First-principles data

compound	space group	system	functional	remark	ionization potential [eV]	measured
SnSi5	P3m1	(11-20) surface, 5.9 Å film, hydrogen-capped	PBEsol	-	4.8	-
Hf2 S3 Se3 Sn1	-	two-dimensional (2D) nanosheet	PBEsol	-	5.9	-
monoclinic GaAlO3	C2/m	(100) surface, 17.7 Å film	HSE06@PBE	-	8.4	-
monoclinic S4 Sn1 Zr1	P2/m, #10	two-dimensional (2D) nanosheet, layer count 2	HSE06	-	7.2	-
3R-WS2	R3m	sheet, 3 layers	r2SCAN+rVV10	doubtful	5.2	WS2 (R3m): ionisation energy = 5.74 eV (film, 1 layer)
monoclinic Pb5 Se3 Te2(100) surface	C2/m, #12	12.7-Å-thick slab	PBE	-	4.8	-
rhombohedral In1 O4 Sc1 Zn1(11-20) surface	R3m, #160	3.4-Å-thick slab	PBEsol	-	6.0	-
β-Ge3N4	P63/m	(0001) surface, 6.2 Å film	PBE0@PBE	-	7.4	-
monoclinic Al3 N1 P1 Sb1(010) surface	Cm, #8	3.6-Å-thick slab	r2SCAN	-	5.8	-
rhombohedral silver bifluoride (AgHF2)	R-3m, #166	(11-20) slab, 5.6-Å-thick slab	HSE03	-	7.1	-
SnGe3C4	-	sheet	HSE06	-	5.2	-
AlSb	F-43m	(110) surface, 4.4 Å film	HSE06	-	5.6	ionisation energy = 5.15 eV (single crystal, (110) face, photoelectric threshold)
boron nitride (BN)	-	selenium on the nitrogen site in a sheet, 1/16 substitution	PBE	doubtful	2.8	-
orthorhombic La4 N2 S3(100) surface	Pnnm, #58	6.8-Å-thick slab	PBE	-	4.8	-
trigonal Mg1 Te2 Zn1(11-20) surface	P3m1, #156	4.4-Å-thick slab	WC	-	5.9	-
hexagonal lanthanum oxide(0001) surface	P-3m1, #164	18.1-Å-thick slab	LDA	-	5.8	-
Bi1 I6 Sb1	-	two-dimensional (2D) nanosheet	HSE06	-	6.9	-
orthorhombic Br1 Cl3 N4 Ti4	Fmm2, #42	two-dimensional (2D) nanosheet, layer count 2	PBE0	doubtful	7.5	-
marcasite-type osmium diphosphide(010) surface	Pnnm, #58	5.9-Å-thick slab	WC	-	5.1	-
SnSSe	-	sheet	PBE	doubtful	6.4	-
rhombohedral LaGaO3	R-3c	(11-20) surface, 5.5 Å film	revPBE+D3(BJ)	-	5.6	-
CdS	-	(110) film, about 10 Å thick	LAK	-	6.3	-
zinc-blende AlP	F-43m	(110) surface, 11.6 Å film	r2SCAN+D3(BJ)	-	6.0	-
tetragonal SrC2	I4/mmm	(110) surface, 14.6 Å film	HSE06@PBE	-	5.5	-